Computed values

crystal & symmetry & system & theory & remark & result & lab value \\
\hline
gupeiite (triiron silicide) & - & -1.6% uniaxial strain parallel to [001] & HISS & - & calculated energy gap 0.00 eV & unstrained Fe3Si (Fm-3m): band gap = 0 eV (metallic, no gap) \\
InN$_{2}$Sc & P4/nmm & - & M06-SX & - & calculated energy gap 1.86 eV & - \\
AtBa$_{2}$O$_{6}$Rb & R$\bar{3}$ & - & r2SCAN+D3(BJ)-ATM & - & average electron effective mass 0.76 m_e & - \\
CuAl & Pm-3m & +1.6% biaxial strain in the (001) plane & HSE06 & doubtful & strain energy per atom 1.125 meV/atom & - \\
AsBe$_{2}$K$_{2}$P & P$\bar{6}$m2 & - & r2SCAN & - & calculated energy gap 1.18 eV & - \\
silver tetrathiophosphate (Ag$_{3}$PS$_{4}$) & Pmn2$_{1}$ & ε$_{biax}$ = -1% in the (100) plane & SCAN+rVV10 & - & calculated energy gap 1.53 eV & unstrained Ag3PS4 (Pmn21): band gap = 2.43 eV (powder, diffuse reflectance) \\
Mn$_{2}$PSiY & I4mm & - & r2SCAN & without LO-TO splitting & ω$_{max}$(Γ) 388 cm⁻¹ & - \\
strontia (SrO) & P6$_{3}$/mmc & - & evGW0@PBEsol & - & calculated energy gap 4.64 eV & SrO (Fm-3m): band gap = 6.0 eV \\